{"formula": "tetragonal SrCaLa2Co", "sg": "P4/mmm, no. 123", "xc": "DFT-r2SCAN", "net moment [μB/atom]": 0.00}
{"formula": "tetragonal Cr2Ga", "sg": "I4/mmm, no. 139", "xc": "DFT-r2SCAN", "net moment [μB/atom]": 0.00}
{"formula": "tetragonal EuC2 (europium dicarbide)", "sg": "I4/mmm, no. 139", "xc": "DFT-r2SCAN", "net moment [μB/atom]": 0.00, "observed": "saturation moment per atom 2.333 μB (magnetization)"}
{"formula": "hexagonal MnFe6Ge6", "sg": "P6/mmm, no. 191", "xc": "DFT-r2SCAN", "net moment [μB/atom]": 1.32}
{"formula": "orthorhombic La5NiGe2", "sg": "Pbam, no. 55", "xc": "DFT-r2SCAN", "net moment [μB/atom]": 0.00}
{"formula": "monoclinic Yb4AmO(BO3)3", "sg": "Cm, no. 8", "xc": "DFT-r2SCAN", "net moment [μB/atom]": 0.02}
{"formula": "monoclinic ScHfCu", "sg": "C2/m, no. 12", "xc": "DFT-r2SCAN", "net moment [μB/atom]": 0.24}
{"formula": "hexagonal Nb7Fe6B8", "sg": "P6/m, no. 175", "xc": "DFT-r2SCAN", "net moment [μB/atom]": 0.00}
{"formula": "monoclinic C3H9Cl2CuNO2", "sg": "P2_1/c, no. 14", "xc": "r2SCAN+rVV10", "net moment [μB/atom]": 0.06}
{"formula": "cubic TiCo2Cu", "sg": "Fm-3m, no. 225", "xc": "DFT-r2SCAN", "net moment [μB/atom]": 0.00}
{"formula": "tetragonal ScFePH", "sg": "P4/nmm, no. 129", "xc": "DFT-r2SCAN", "net moment [μB/atom]": 0.00}
{"formula": "orthorhombic V3Rh2Pd3", "sg": "Immm, no. 71", "xc": "DFT-r2SCAN", "net moment [μB/atom]": 0.00}
{"formula": "tetragonal Y4Mg3Ir", "sg": "P4/mmm, no. 123", "xc": "DFT-r2SCAN", "net moment [μB/atom]": 0.07}
{"formula": "orthorhombic YCrSb3", "sg": "Pbcm, no. 57", "xc": "DFT-r2SCAN", "net moment [μB/atom]": 0.00}
{"formula": "CrRu3Ga2", "sg": "P4/mmm", "xc": "DFT-r2SCAN", "net moment [μB/atom]": 0.24}
{"formula": "orthorhombic EuYCuSeS2", "sg": "Cmcm, no. 63", "xc": "DFT-r2SCAN", "net moment [μB/atom]": 1.17}
{"formula": "CsBaCoF6", "sg": "Imma", "xc": "r2SCAN+U", "net moment [μB/atom]": 0.00}
{"formula": "tetragonal LaVNiP2", "sg": "I-4m2, no. 119", "xc": "DFT-r2SCAN", "net moment [μB/atom]": 0.40}
{"formula": "tetragonal FeRh2Pt", "sg": "I-4m2, no. 119", "xc": "DFT-r2SCAN", "net moment [μB/atom]": 1.07}
{"formula": "monoclinic NaTl2PuCl6", "sg": "P2_1/c, no. 14", "xc": "r2SCAN+rVV10", "net moment [μB/atom]": 0.00}
{"formula": "monoclinic Ag5TeO6", "sg": "C2/m, no. 12", "xc": "DFT-r2SCAN", "net moment [μB/atom]": 0.00}
{"formula": "tetragonal Zr3Ir", "sg": "I-42m, no. 121", "xc": "DFT-r2SCAN", "net moment [μB/atom]": 0.06}
{"formula": "tetragonal TiCuZn2", "sg": "P4/mmm, no. 123", "xc": "DFT-r2SCAN", "net moment [μB/atom]": 0.00}
{"formula": "Li4CoGeO6", "sg": "C2", "xc": "r2SCAN+U", "net moment [μB/atom]": 0.08}